{"compound": "chalcopyrite CuBSe2(110) surface", "system": "7.4 Å thick", "method": "HSE06", "calculated smallest direct gap [eV]": 2.292}
{"compound": "monoclinic HfZr2TiS8", "space_group": "P2", "method": "rev-vdW-DF2", "calculated smallest direct gap [eV]": 0.633}
{"compound": "Ag2S", "space_group": "P212121", "system": "(001) surface, 7.1 Å film", "measured": "bulk Ag2S (α, acanthite, P21/c): band gap = 0.9 eV (300 K, direct)", "method": "PBEsol+D3", "calculated smallest direct gap [eV]": 0.634}
{"compound": "tetragonal Ga2GeTe(110) surface", "space_group": "I-42d", "system": "4.2 Å thick", "method": "HSE06", "calculated smallest direct gap [eV]": 1.769}
{"compound": "PbHfO3", "space_group": "R-3", "system": "(11-20) surface, 5.6 Å film", "measured": "bulk PbHfO3 (perovskite, Pbam): band gap = 3.4 eV (optical measurement)", "method": "HSE12s", "calculated smallest direct gap [eV]": 4.087}
{"compound": "orthorhombic SnSi2Ge3(110) surface", "space_group": "Cmc21", "system": "H-passivated thin film, t = 7.9 Å", "method": "HSE12s", "calculated smallest direct gap [eV]": 2.175}
{"compound": "K2NiF4-type Ba2ZrO4", "method": "HSE06", "calculated smallest direct gap [eV]": 4.809}
{"compound": "NiAs-type MgSe(10-10) surface", "system": "10.0 Å thick", "measured": "bulk MgSe (zinc blende, F-43m): band gap = 4.05 eV (300 K)", "method": "HSE06", "calculated smallest direct gap [eV]": 2.975}
{"compound": "tetragonal InAl4P5", "space_group": "I-4", "method": "AM05", "calculated smallest direct gap [eV]": 2.040}
{"compound": "monoclinic Ga3Al3Sb2PAs3(010) surface", "space_group": "Cm", "system": "6.1 Å thick", "method": "PBEsol", "calculated smallest direct gap [eV]": 0.458}
{"compound": "half-Heusler LiZnAs", "measured": "band gap = 1.5 eV (direct)", "method": "r2SCAN+D3(BJ)", "calculated smallest direct gap [eV]": 1.351}
{"compound": "tetragonal ZrGeO4", "space_group": "I41/amd", "method": "HSE06", "calculated smallest direct gap [eV]": 6.367}
{"compound": "monoclinic CdZn2Se3", "space_group": "P21/m", "system": "2D sheet, thickness 1 layer", "method": "HSE06+D3", "calculated smallest direct gap [eV]": 3.193}
{"compound": "tetragonal K2HgSnSe4(100) surface", "space_group": "I-42m", "system": "12.0 Å thick", "method": "PBEsol", "calculated smallest direct gap [eV]": 1.729}
{"compound": "monoclinic Rb2Cu2ZrS4", "space_group": "C2/m", "method": "MVS", "calculated smallest direct gap [eV]": 0.232}
{"compound": "orthorhombic Ag2GeTe3(010) surface", "space_group": "Cmc21", "system": "7.6 Å thick", "method": "r2SCAN+D3(BJ)-ATM", "calculated smallest direct gap [eV]": 0.978}
{"compound": "rhombohedral Cd2STe(11-20) surface", "space_group": "R3m", "system": "4.4 Å thick", "method": "WC", "calculated smallest direct gap [eV]": 2.200}
{"compound": "monoclinic Tl2HgBr4", "space_group": "C2/m", "method": "HSE06", "calculated smallest direct gap [eV]": 2.918}
{"compound": "CaV2O6", "space_group": "C2/c", "system": "(001) surface, 5.6 Å film", "method": "HSE06", "calculated smallest direct gap [eV]": 4.533}
{"compound": "monoclinic Mg2Cd2S3Se(010) surface", "space_group": "Cm", "system": "8.2 Å thick", "method": "PBEsol", "calculated smallest direct gap [eV]": 2.301}
{"compound": "monoclinic BaTeSe2", "space_group": "C2/c", "method": "HSE12", "calculated smallest direct gap [eV]": 1.368, "hole mass (harmonic mean over directions) [m_e]": 0.551}
{"compound": "rhombohedral Ba2SeTe", "space_group": "R-3m", "method": "HSEsol", "calculated smallest direct gap [eV]": 2.689}
{"compound": "LaYGeSe", "space_group": "R3m", "system": "(11-20) surface, 4.2 Å film", "method": "HSE06", "calculated smallest direct gap [eV]": 1.071}
{"compound": "rhombohedral MgCN2(11-20) surface", "space_group": "R-3m", "system": "9.8 Å thick", "method": "LDA", "calculated smallest direct gap [eV]": 3.661}